Simulation summary

crystal; symmetry; system; functional; remark; result; measured
orthorhombic Ca₂HfO₄; Pbca; -; TASK; -; calculated energy band gap 5.74 eV; -
orthorhombic Sc₂SbO (001) surface; Pmmn; -; r2SCAN; -; γ_surf 0.68 J m⁻²; -
monoclinic Sc₇In₈AlSe₁₆; C2/m; -; HSEsol; -; formation energy per atom -1.25 eV atom⁻¹; -
tetragonal Mn₇ZnN₂; P4/mmm; -; r2SCAN+rVV10; -; "specific surface energy of the easiest face in its most favourable termination 1.41 J m⁻²; work function of the most stable termination of the lowest-energy surface 3.73 eV"; -
1T-HfSe2; P-3m1; -; vdW-DF-cx; -; atomic volume 24.4 Å^3/atom; -
tetragonal Sr₄Al₆MoO₁₆; I4̄m2; -; HSE06; -; "calculated direct band gap 5.09 eV; calculated SOC-corrected band gap 5.09 eV"; -
LuSc(BO3)2; R-3; (10-14) surface, slab: large; the study of adsorption in HSE06+D4 (starting from r2SCAN's structures); -; HSE06-D4 adsorption energy of H₂O -1.38 eV; -
La2ZrO5; Pnma; -; the study of doping limits (r2SCAN, against HSE06's band edges); -; "n-type doping limit below the CBM 0.64 eV; p-type pinning energy relative to the VBM 1.28 eV"; -
trigonal HfTiInN; P3̄m1; -; r2SCAN; -; calculated energy band gap 0.00 eV; -
spinel cobalt chromite (100) surface; Fd3̄m; -; r2SCAN+U; -; anion-site hydrogen adsorption energy ΔE_ads -1.28 eV; -
γ-Sr₂GeSe₄; -; start: r²SCAN; G0W0@r2SCAN; -; "smallest direct energy gap from single-shot GW with r²SCAN orbitals and eigenvalues 3.33 eV; difference between the direct and fundamental band gaps (G0W0 from r2SCAN) 0.00 eV"; band gap 2.0 eV (optical)
trigonal UV₂O₆ (101̄1) surface; P3̄1m; -; r2SCAN; -; γ_surf 0.99 J m⁻²; -
Mg2GeO4; Fd-3m; interstitial Fe; r2SCAN, against HSE06's band edges; -; "donor transition level below the conduction band minimum 1.45 eV; energy of the defect's acceptor level (E_VBM = 0) 5.14 eV; deepest defect energy level (above the VBM or below the CBM, whichever is closer) 2.37 eV"; -
orthorhombic BaRh₂Ge₄S₆; Pbca; -; r2SCAN; -; K0 80 GPa; -
tetragonal ordered Mg₀.₈Cd₀.₂Ag (112) surface; P4/mmm; -; r2SCAN; -; γ_surf 1.01 J m⁻²; -
cubic Zr₃WN₆ (332) surface; Ia3̄; -; r2SCAN; -; γ_surf 1.31 J m⁻²; -
orthorhombic MnTi₂O₄; Pnnm; -; r2SCAN; -; formation energy per atom -2.83 eV atom⁻¹; -
orthorhombic ThAuAl₂ (132) surface; Cmcm; -; r2SCAN; -; γ_surf 1.15 J m⁻²; -
SrCu9Ge4; I4/mcm; -; r2SCAN; -; "G-modulus 60 GPa; Young's modulus 153 GPa"; -
rhombohedral Li₆Pt₂Cu (112̄0) surface; R3̄m; -; BEEF-vdW, on RPBE's structures; -; E_ads of CO (BEEF-vdW) -1.20 eV; -
SrTa2O6; Pnma; -; r2SCAN+rVV10; -; total magnetic moment per atom 0.00 μ_B/atom; -
Rb3Hg2Cl7; I4/mmm; -; r2SCAN; -; total magnetic moment per atom 0.00 μ_B/atom; -
monoclinic La₂IrO₆ (011) surface; P2₁/c; -; r2SCAN; -; γ_surf 0.71 J m⁻²; -
orthorhombic strontium orthotitanate; Pbam; -; r2SCAN; -; formation energy per atom -3.21 eV atom⁻¹; Sr2TiO4 (tetragonal, I4/mmm): formation enthalpy -2287.8 kJ/mol (298 K)
monoclinic Ca₂TiIrO₆; P2₁/c; -; r2SCAN; -; total magnetic moment per atom 0.10 μ_B/atom; -
Ga3AlP4; I-42m; Zn on Al's site; r2SCAN, against HSE06's band edges; -; "energy of the defect's acceptor level (E_VBM = 0) 0.17 eV; deepest defect energy level (above the VBM or below the CBM, whichever is closer) 0.17 eV"; -
CuBS2; I-42d; -; the study of doping limits (r2SCAN, against HSE06's band edges); -; "n-type doping limit below the CBM 1.49 eV; p-type pinning energy relative to the VBM -0.72 eV; larger of the n-type and p-type doping limits 1.49 eV"; -
tetragonal CuCd₂GaS₄; I4̄2m; neutral vacant Cu site, Cu-rich conditions; r2SCAN; -; energy of formation 0.82 eV; -
α-Al2O3; R-3c; -; r2SCAN; -; "G-modulus 165 GPa; Young's modulus 407 GPa"; shear modulus 150 GPa (α, long fibre, about 10 um diameter), Young's modulus 380 GPa (corundum, synthetic)
orthorhombic YFe; Cmcm; -; r2SCAN; -; calculated energy band gap 0.00 eV; -
hexagonal GdIr₃B₂; P6/mmm; -; r2SCAN; the magnetic order is undecided; "largest atom-resolved magnetic moment 7.19 μB; magnetic polarization J 1.06 T; abs(P(EF)) 11 %; FM stabilisation energy against the most favourable competing order 2 meV per magnetic atom"; -
ScAsS; Pnma; -; r2SCAN; -; "G-modulus 40 GPa; Young's modulus 97 GPa"; -